Calculated properties

DFT-PBEsol run on ordered Hf0.25Ti0.75O2 (space group C2/m, #12), (100)-plane biaxial strain: +2% finished: hole effective mass mh* harmonically averaged over directions = 2.596 m0, elastic strain energy = 8.484 meV/atom, average of the two in-plane principal stresses (tension taken as positive) = 6.533 GPa
SCAN run on TaMoSe3Te (space group P3m1, #156) finished: N(E) within ~0.2 eV of EF = 0.610 states/eV per atom
DFT (LDA) run on SrZrO2Te (space group P4/mmm) (remark: doubtful) finished: hole effective mass mh* harmonically averaged over directions = 1.723 m0
DFT-PBE run on cubic niobium(IV) carbide, in the unit cell of NbN finished: N(E) within ~0.2 eV of EF = 0.337 states/eV per atom, Fermi velocity averaged over the Fermi surface = 8.585 10⁵ m/s
DFT-PBE run on PdNiSi2 (space group P2_1, #4) finished: lattice constant a = 4.532 Å, lattice parameter b = 4.919 Å, unit cell dimension c = 4.700 Å, ρ = 7.021 g/cc, average distance from each atom to its closest neighbor = 2.425 Å, conventional unit-cell parameter β = 92.37 deg
DFT-PBE run on HfSnSe2Te2, 2D sheet, in-plane εxx = εyy = +1% (remark: doubtful) finished: electron work function = 5.3 eV
MACE-MPA-0 (machine-learned potential) run on Sn3Ge5C2 (space group Imm2), +1.5% biaxial strain in the (001) plane finished: elastic strain energy = 1.957 meV/atom, average of the two in-plane principal stresses (tension taken as positive) = 0.988 GPa
DFT-PBE run on strontium titanium oxide (SrTiO3) (space group R3m, #160) finished: average volume per atom = 12 Å^3/atom [measured: SrTiO3 (Pm-3m): volume = 11.85 Å³/atom (diffraction)]
DFT-PBE run on cubic perovskite PbCrO3 (space group Pm-3m), on the lattice of PbTiO3 finished: N(E) within ~0.2 eV of EF = 0.630 states/eV per atom, spin polarization near EF = 100 %, maximum atom-resolved spin moment = 1.986 μB [measured: unstrained PbCrO3 (cubic perovskite, Pm-3m): ordered moment = 2.1 μB (for Cr)]
PET-MAD-S 1.6 (machine-learned potential) run on HfTiNb2N4 (space group P2/m), +1.5% biaxial strain in the (001) plane finished: average volume per atom = 11 Å^3/atom
MACE-MPA-0+D3(BJ) (machine-learned potential) run on Mg2GaAl3O8 (space group Cm, #8) finished: compression modulus = 177 GPa
PBE+D4 run on La2SSe2 (space group P-6m2, #187), (10-10)-plane biaxial strain: -0.5% finished: calculated electronic band gap = 1.0 eV
Stillinger-Weber (force field) run on ordered Hg0.5Zn0.5S (space group P6_3mc, #186) finished: elastic stiffness coefficient c44 = 22.87 GPa, Voigt-Reuss-Hill Poisson ratio ν_VRH = 0.354, longitudinal sound velocity vl (polycrystalline) = 4.497 km s⁻¹, polycrystalline transverse sound velocity = 2.139 km s⁻¹, ΘD (elastic) = 254.4 K
DFT (LDA) run on ordered InSb0.5P0.5 (space group P4mm, #99) finished: heat of formation = 0.1 eV/atom
DFT-r2SCAN run on WTiRu2O8 (space group P2/m, #10), +1.5% strain applied along the [001] axis finished: N(E) within ~0.4 eV of EF = 0.510 states/eV per atom, elastic strain energy = 0.801 meV/atom, uniaxial tensile stress (negative in compression) = 1.974 GPa
PET-OMat-S (machine-learned potential) run on TiHf2TaSi4 (space group Pmmm, #47) finished: arithmetic mean of the Voigt and Reuss shear moduli = 45.87 GPa, Young's modulus (Voigt–Reuss–Hill average) = 123.6 GPa, Voigt-Reuss-Hill Poisson ratio ν_VRH = 0.348, longitudinal sound velocity vl (polycrystalline) = 4.731 km s⁻¹, polycrystalline transverse sound velocity = 2.287 km s⁻¹, ΘD (elastic) = 300.4 K
DFT-PBE run on TaSnS4, 2D sheet, in the unit cell of TaSnSe4 finished: N(E) within ~0.2 eV of EF = 0.270 states/eV per atom
DFT-PBE run on MnAl2Te4 (space group Fmm2, #42), (001)-plane biaxial strain: -1.6% (remark: doubtful) finished: hole effective mass mh* harmonically averaged over directions = 0.349 m0
r²SCAN+rVV10 run on HfSeS (space group P-3m1, #164), (0001)-plane biaxial strain: +1.5% finished: average volume per atom = 24 Å^3/atom
PET-OMat-S (machine-learned potential) run on ordered GaTe0.5S0.5 (space group Ima2, #46), (001)-plane biaxial strain: -1.5% finished: average volume per atom = 27 Å^3/atom
DFT-PBE run on ordered SnS0.5Se0.5 (space group R-3m, #166), (10-10)-plane biaxial strain: -3% finished: elastic strain energy = 12.52 meV/atom, average of the two in-plane principal stresses (tension taken as positive) = -2.470 GPa
rev-vdW-DF2 run on hexagonal CdH2O2, +1.5% strain applied along the [11-20] axis finished: electron effective mass m* = 0.31 m0
DFT (LDA) run on CoPd (space group P-6m2), -2.4% uniaxial strain along [11-20] finished: net spin moment = 1.1 μB/atom [measured: unstrained CoPd (alloy, Fm-3m): saturation moment per atom = 1.165 μB (magnetic induction)]
DFT-PBEsol run on Al6P5As (space group P3m1, #156) finished: lowest zone-center optical phonon frequency (negative if imaginary) = 54.91 cm-1
DFT-PBEsol run on Cr2MoO9 (space group Cmmm, #65) finished: average volume per atom = 13 Å^3/atom
DFT-HSE06 run on Ca4P2O (space group I4/mmm, #139) finished: calculated direct band gap = 2.329 eV
DFT-PBEsol run on AgTaN2 (space group R-3m) finished: average volume per atom = 12 Å^3/atom
DFT (LDA) run on Au4C3 (space group R-3m, #166), 7.5 GPa finished: N(E) within ~0.2 eV of EF = 0.428 states/eV per atom
DFT-PBEsol run on HfPb5C3Ge3 (space group P3m1, #156) finished: average volume per atom = 22 Å^3/atom
PBE+D3(BJ) run on In2Ga2SSe3 (space group P3m1, #156) finished: hole effective mass mh* harmonically averaged over directions = 0.193 m0, arithmetic mean of the Voigt and Reuss shear moduli = 16.55 GPa, Young's modulus (Voigt–Reuss–Hill average) = 41.73 GPa, elastic stiffness coefficient c11 = 77.62 GPa, elastic stiffness coefficient c12 = 22.77 GPa
DFT (LDA) run on BiVSe2Te2 (space group P2/m) finished: net spin moment = 0.0 μB/atom
DFT-PBEsol run on Ni2In-type Mn2Sn (space group P6_3/mmc, #194) finished: ρλ along the c-axis = 14.99 10⁻¹⁶ Ω m²